How well do first-principles methods describe Zn2(AsO4)(OH) (Pnnm)?

Volume: expt.: 12.06 Å³/atom (diffraction) | calculated: r2SCAN+rVV10 11.73 Å³/atom; r2SCAN meta-GGA 11.89 Å³/atom; r2SCANh 11.81 Å³/atom